Simulation summary

crystal	space group	case	theory	remark	result	expt.
Ti4CrC2N3	#107	-	MACE-MPA-0 (machine-learned potential)	not the ground state	single-crystal elastic constant C44 143.6 GPa; ν_H 0.224; polycrystalline longitudinal sound velocity 9.478 km/s; S-wave velocity of the polycrystalline material 5.654 km/s; Debye temperature from elastic constants 878.5 K	-
Co4Pt5Cu	P4/mmm	+2% biaxial strain in the (001) plane	DFT-LDA	-	mean atomic volume 12.9 A^3/atom	-
LiLaPt2Al2	#164	-	HSE06 hybrid DFT	without LO-TO splitting	highest-frequency Γ mode without LO–TO splitting 411 cm-1	-
PbN3Br	P21/m	on the lattice of PbN3Cl	HSE06 hybrid DFT	-	calculated electronic band gap 3.83 eV	-
HfRh5	Cmmm	-0.5% biaxial strain in the (001) plane	HSE06 hybrid DFT	-	calculated electronic band gap 0.00 eV	-
Mg2ZrCu	#139	-	GGA-PBEsol	-	E_form -0.07 eV/atom	-
hexagonal La2O3	P-3m1	+3.6% shear strain between [0001] and [1-100]	r2SCAN meta-GGA	doubtful	hole eff. mass (directional harmonic avg.) 1.627 mₑ	-
MgAl2GeO6	#146	-	SevenNet-l3i5 (machine-learned potential)	-	bulk elastic modulus 196 GPa	-
Co5Pd3	#160	-	r2SCAN+rVV10	-	mean density of states in a window of roughly ±0.2 eV centred on E_F 0.841 states/eV per atom; degree of spin polarisation around E_F -66.67 %; highest spin magnetic moment among all atomic sites 2.162 Bohr magnetons	-
MgBe3Ge4P8	#5	under biaxial strain of -0.75% in the (001) plane	PET-OMat-S (machine-learned potential)	-	mean atomic volume 18.7 A^3/atom	-
antiperovskite La3InN	Pm-3m	+3% biaxial strain in the (001) plane	r2SCAN meta-GGA	-	mean atomic volume 28.3 A^3/atom	unstrained La3InN (Pm-3m): volume 26.96 Å³/atom (diffraction)
TiRh	#51	-	r2SCAN meta-GGA	-	volumetric mass density 8.508 g/cm^3; mean nearest-neighbour (NN) spacing 2.611 angstrom; a 13.32 angstrom; unit-cell edge length b 2.962 angstrom; c lattice constant 4.475 angstrom; mean distance between the titanium site and the 12 closest atoms 2.789 angstrom	TiRh (phase not stated): density 8.31 g/cm³
PbSnMgTe3	#44	-	r2SCAN meta-GGA	-	calculated electronic band gap 0.28 eV	-
Zr2IrCo3	#166	-	r2SCAN meta-GGA	-	mean atomic volume 14.2 A^3/atom	-
HfZr2Pt2NiAl3	Amm2	-	HSE12s	-	mean density of states in a window of roughly ±0.4 eV centred on E_F 0.286 states/eV per atom	-
Hf5Pd	#65	-	GGA-PBEsol	-	calculated electronic band gap 0.00 eV	-